DFT results

| Formula | Space group | Case | lab value | Theory | Remark | Result |
|---|---|---|---|---|---|---|
| tetragonal Sn5AgSb4 | I4/mmm | - | - | HISS | - | density of states within about 0.2 eV of the Fermi level 0.442 states/eV per atom |
| orthorhombic SnAu2Ba2(010) surface | Immm | 9.6 Å film | - | HSE06 | doubtful | density of states within about 0.2 eV of the Fermi level 0.251 states/eV per atom |
| hexagonal Pt2YbB(11-20) surface | P6_222 | 6.2 Å film | - | PBEsol | doubtful | density of states within about 0.2 eV of the Fermi level 3.393 states/eV per atom |
| tetragonal cadmium fluoride (CdF2) | P4_2/mnm | (110) surface, 10.8 Å film | bulk CdF2 (Fm-3m): smallest direct gap 8.7 eV | HSE06 | - | calculated smallest direct gap 4.475 eV |